Calculated properties

At the HSE06+D3 level, orthorhombic magnesium tetraboride in #62 shows a calculated bandgap of 0.70 eV.
According to DD-r2SCANH with spin-orbit coupling, antifluorite potassium telluride (at the r2SCAN+rVV10 geometry) has a calculated bandgap of 3.90 eV.
According to optB88-vdW, monoclinic Al1 Be1 H1 O5 Si1 in #14 has a calculated bandgap of 5.54 eV.
At the HSE06 with spin-orbit coupling level, tetragonal Cu2 Rb2 S4 Ti1 in #132 (with r2SCAN cell and atomic positions) shows a calculated bandgap of 2.63 eV. In experiments on it, the optical gap is 2.19 eV (at an unstated temperature, from optical measurements).
According to RPBE, orthorhombic Ba1 O5 Y2 Zn1 in #62 has a calculated bandgap of 3.18 eV.
According to r2SCAN0, CdCl2-type cobalt chloride (using the Hubbard-U-corrected r2SCAN-rVV10 structure) has a calculated bandgap of 5.78 eV. Experiment gives CoCl2 (R-3m) an optical gap of 3.35 eV (single crystal, charge-transfer absorption edge).
At the r2SCANh level, NiSO4·H2O in C2/c shows a calculated bandgap of 5.00 eV.
According to r2SCANh, antifluorite sodium selenide (at the r2SCAN+rVV10 geometry) has a calculated bandgap of 3.22 eV.
According to PBE0, zinc-blende ZnSe in F-43m has a calculated bandgap of 2.97 eV. In the lab, it shows a band gap of 2.8 eV (bulk).
According to HSE06, Ga2SnGeS6 in Fdd2 (on the r2SCAN+rVV10 structure) has a calculated bandgap of 2.19 eV.
According to r2SCAN, monoclinic dicopper tin trisulfide has a calculated bandgap of 0.00 eV.
According to DD-r2SCANH with spin-orbit coupling, triclinic niobium pentabromide in #2 (at the r2SCAN+rVV10 geometry) has a calculated bandgap of 2.88 eV. Measurements on NbBr5 (phase not stated) find a band gap of 2.0 eV.